1. monoclinic Ni₂Te₃O₈ [C2/c, no. 15]: r2SCAN+U net magnetization 0.00 Bohr magnetons per atom
2. Ce4SnSb2 [I-42d]: r2SCAN+rVV10 heat of formation -1.07 eV atom⁻¹
3. LiBaAs [P-6m2]: r2SCAN heat of formation -1.14 eV atom⁻¹
4. CdSnSbP [Cc]: HSE06 theoretical minimum direct band gap 0.59 eV
5. (211)-oriented tetragonal Ir₅Sc₃Si₂ surface [P4/mbm, no. 127]: r2SCAN surface energy per unit area 2.06 J m⁻²
6. tetragonal lanthanum arsenate [I4₁/a, no. 88]: r2SCAN+rVV10 atomic volume 13.2 Å³/atom
7. tetragonal Rb₂TeCl₄ [I4/mmm, no. 139]: r2SCAN+rVV10 heat of formation -1.60 eV atom⁻¹
8. (110)-oriented cubic Pd₁₃Te₃ surface [Fd-3m, no. 227]: RPBE O adsorption energy (RPBE) 1.40 eV, E_ads of OOH (RPBE) 3.96 eV, E_ads(O) − E_ads(OOH) (RPBE) -2.56 eV
9. orthorhombic barium indate: HSE06 theoretical energy band gap 2.19 eV; vs measured: optical gap 2.94 eV (at an unstated temperature, by diffuse reflectance spectroscopy, on a polycrystal)
10. monoclinic NbTeSe [P2₁/m, no. 11]: r2SCAN+D4 mass density 6.74 g/cm3, energy above the convex hull of competing phases 47 meV atom⁻¹, density of states at the Fermi energy 0.54 per eV per atom
11. cubic Zn₃Sc₃N [Fd-3m, no. 227]: r2SCAN+rVV10 shear modulus 87 GPa, elastic modulus 208 GPa
12. (114)-oriented tetragonal AgPd₃ surface [I4/mmm, no. 139]: r2SCAN (remark: on (114), with the saddle 0.77 eV below the gas) kinetic barrier to dissociative adsorption of H₂S gas with the r2SCAN meta-GGA 0.00 eV
13. orthorhombic Cu₂Sr₃Ge₃ [Pnma, no. 62]: r2SCAN theoretical energy band gap 0.00 eV
14. CaZrSb [I4/mmm]: derived from r2SCAN, and from the RPA on the lowest face (on RPBE's orbitals, with r2SCAN's relaxation) Rice–Thomson ratio μb/γ (b = atomic spacing, γ = RPA surface energy) 18.1
15. (0001)-oriented rhombohedral YGd₃O₆ surface [R-3, no. 148]: r2SCAN surface energy per unit area 1.28 J m⁻²
16. La3MgAl2 [P4/mmm]: r2SCAN theoretical energy band gap 0.00 eV